Calculated properties

monoclinic AgInSeO<sub>5</sub> (space group #15), neutral indium vacancy, 32-atom cell by MS2 -> net spin moment of the cell 3 μB, largest spin moment on one atom 0.480 μB
rhombohedral CoPt<sub>2</sub>Cu(11-20) (space group #160), 4.0 Å film by PET-OMat-S (machine-learned potential) -> surface energy 1.99 J/m²
orthorhombic NbW<sub>2</sub>Mo<sub>4</sub>(1 1 0) (space group #69), 6.4 Å film by HSE -> calculated band gap 0.00 eV
AlB2-type MnB<sub>2</sub> by r2SCAN+rVV10 (remark: not the ground state) -> density of states within about 0.4 eV of the Fermi level 0.409 states/eV per atom, spin polarisation near the Fermi level 36.82 %, largest spin moment on one atom 2.826 μB; vs expt.: ordered moment 2.6 μB (powder, for Mn, neutron diffraction)
orthorhombic Ag<sub>14</sub>GaGe (space group #38), neutral oxygen at an interstitial site, 32-atom cell, from the pure elements by r²SCAN -> formation energy -1.24 eV
monoclinic Sc<sub>2</sub>Au<sub>2</sub>Zn<sub>3</sub> (space group #12) by r²SCAN -> shortest distance between two atoms 2.451 Å
hexagonal Ti<sub>5</sub>In<sub>3</sub> (space group #193), neutral nitrogen at an interstitial site, 32-atom cell by r2SCAN+SOC -> density of states within about 0.4 eV of the Fermi level 1.035 states/eV per atom
triclinic Zr<sub>7</sub>P<sub>4</sub> (space group #2), arsenic incorporated on the phosphorus sublattice (site 4 of 4), 1 in 16 by r²SCAN -> density of states within about 0.4 eV of the Fermi level 0.612 states/eV per atom